Calculated properties

trigonal TaSiC₂ (P3m1), neutral V_C (site 2 of 6), pure-element reservoirs, 36-atom supercell; PBE (remark: doubtful: it includes the strain energy of another functional's geometry); formation energy: 0.5 eV
w-BN(112̄0) surface, thickness t = 5.1 Å; PBE; theoretical smallest direct gap: 3.923 eV; vs experiment: BN (hexagonal (layered), P63/mmc): smallest direct gap 6.42 eV (film, 300 K, photocurrent excitation spectroscopy)
α-GeTe(112̄0) surface, thickness t = 6.2 Å; revPBE+SOC; electron affinity: 4.2 eV; vs experiment: GeTe (R3m): electron affinity 4.2 eV (2e+20 carriers per cm³, from Al-Al2O3-GeTe junction, tunnelling)
rock-salt NaF (Fm-3m); HSE06@PBE; theoretical band gap: 8.3 eV; vs experiment: band gap 11.5 eV (approximate)
rhombohedral SnCSi₆(112̄0) surface (R3m), thickness t = 11.2 Å; LDA; density of states within about 0.2 eV of the Fermi level: 0.252 states/eV per atom
trigonal Si₂CGe(112̄0) surface (P3m1), thickness t = 3.5 Å; PBEsol; surface energy: 0.8 J/m²
monoclinic W₃NbS₅Se₃ (Cm); PBE (remark: doubtful); density of states within about 0.4 eV of the Fermi level: 0.267 states/eV per atom
intermetallic YIn₃, (111) thin film, ~10 Å thick, outermost In replaced by Tl; PBEsol; work function: 3.9 eV
PtTe2 (P-3m1), (11-20) surface, 8.1 Å film; PBE; work function: 4.8 eV; vs experiment: PtTe2 (1T, P-3m1): work function 4.65 eV (single crystal, (001) face, ultraviolet photoelectron spectroscopy)
rhombohedral intermetallic TiAl₄(112̄0) surface (R3̄m), thickness t = 7.3 Å; PBE; theoretical band gap: 0.0 eV
GeCS4 (I-4), Sb substituting for Ge, 1 in 5; r²SCAN+D3(BJ) (remark: doubtful: it includes the strain energy of another functional's geometry); substitution energy: 1.6 eV
trigonal TaWS₃Se (P3m1), neutral Cuᵢ, simulation box of 36 atoms; rVV10; density of states within about 0.4 eV of the Fermi level: 0.455 states/eV per atom